Simulation summary

Crystal; Symmetry; Case; experiment; Method; Remark; Result
MgHgZn2Se4; I-42m; interstitial O; -; r²SCAN+rVV10; -; "Eb of one added O atom 0.51 eV; effective volume of one added oxygen atom 7.6 Å3; change in total magnetic moment of the cell on adding one O atom 0.00 μ_B"
orthorhombic GeS₂; Fdd2, No. 43; Clᵢ center; -; the study of a defect in DD-RSH-CAM (with r²SCAN's lattice and size correction); -; "DD-RSH-CAM donor transition level below the conduction band minimum 2.43 eV; EA − E_VBM of the defect (DD-RSH-CAM) 2.24 eV; DD-RSH-CAM energy separation between the deepest defect level and the nearer of the VBM and CBM 2.24 eV"
hexagonal YMgZn; P6̄2m, No. 189; (213̄1) surface plane; -; r²SCAN; -; γ_surf 1.22 J/m2
tetragonal B₂CS; I4̄2d, No. 122; (112) surface plane; -; r²SCAN+rVV10; -; γ_surf 2.08 J/m2
trigonal SrCd₂As₂; P3̄m1, No. 164; -; -; an optimally tuned hybrid (PBE-based, with a spin-orbit correction); -; calculated direct–fundamental bandgap difference (optimally tuned hybrid functional) 0.00 eV
tetragonal Pd₈Al; I4/mmm, No. 139; -; -; r²SCAN; -; ΔEf -0.30 eV atom⁻¹
orthorhombic NbIBr₃; Immm, No. 71; -; -; r²SCAN+rVV10; -; ΔEf -0.94 eV atom⁻¹
tetragonal Zr₂Ge; I4/mcm, No. 140; (103) surface plane; -; r²SCAN; -; γ_surf 2.12 J/m2
hexagonal MgB₂; -; -; shear modulus 115.6 GPa (polycrystal, 295 K, resonant ultrasound spectroscopy), Young's modulus 273.5 GPa (ceramic, resonant ultrasound spectroscopy); r²SCAN; -; "shear modulus G 128 GPa; E 300 GPa"
hexagonal Ca₉Ge₅; P6₃/m, No. 176; -; -; HSE06; -; calculated minimum vertical gap between the valence and conduction bands 0.55 eV
orthorhombic Zn₂BeO₃; Cmc2₁, No. 36; (100) surface plane; -; HSE06, as a correction to r²SCAN+rVV10; "from the mean of two faces 0.3 eV apart; about 0.6 eV less on a face of like energy"; "ionization energy (HSE06) 7.62 eV; E_vac − E_CBM (HSE06, most stable face) 3.66 eV"
Ag16Ga8Al8OSe31; P1; -; -; r²SCAN; -; "crystallographic density Dx 5.31 g/cc; ΔE vs. competing phases 35 meV/atom; cohesion energy 3.45 eV atom⁻¹"
hexagonal InGa₃Te₄; P6₃mc, No. 186; -; -; r²SCAN+rVV10; -; compression modulus 25 GPa
rhombohedral Rh₄Sb₃Te₅; R3, No. 146; (101̄1) surface plane; -; RPBE; -; O adsorption energy (RPBE) 1.46 eV
orthorhombic ZrTi₂N; Cmmm, No. 65; -; -; r²SCAN; -; volume 15.1 Å^3/atom
SbAs3Te6; P21/m; -; -; r²SCAN+rVV10; -; volume 31.3 Å^3/atom
tetragonal CaRu₂B₂O; I4/mmm, No. 139; -; -; r²SCAN; -; "crystallographic density Dx 6.37 g/cc; cohesion energy 5.93 eV atom⁻¹; DOS at EF 0.37 per eV per atom"
trigonal Bi₄As₂Se₃; P3̄m1, No. 164; (0001) surface plane; -; r²SCAN+rVV10; -; γ_surf 0.22 J/m2
rhombohedral BaCa₂(AsO₄)₂; R3̄, No. 148; -; -; r²SCAN+rVV10; -; compression modulus 94 GPa
Mg2SnGeP4; I-4; -; -; HSE06; -; volume 23.5 Å^3/atom
tetragonal Y₅Al₃C₄; P4/mbm, No. 127; (110) surface plane; -; r²SCAN+rVV10; -; γ_surf 1.53 J/m2
rhombohedral AlS; R3m, No. 160; Mnᵢ center; -; r²SCAN+rVV10, against HSE06's band edges; -; "donor ionization energy 0.76 eV; acceptor CTL w.r.t. VBM 1.80 eV; depth of the defect's deepest level from the nearer band edge 0.76 eV"
orthorhombic Mg₇Pt₂Au₂; Imm2, No. 44; -; -; r²SCAN; -; "crystallographic density Dx 7.93 g/cc; ΔE vs. competing phases 14 meV/atom; cohesion energy 3.39 eV atom⁻¹; DOS at EF 0.30 per eV per atom"
orthorhombic Zr₄CuO₂; Cmcm, No. 63; -; -; r²SCAN; -; "shear modulus G 82 GPa; E 211 GPa"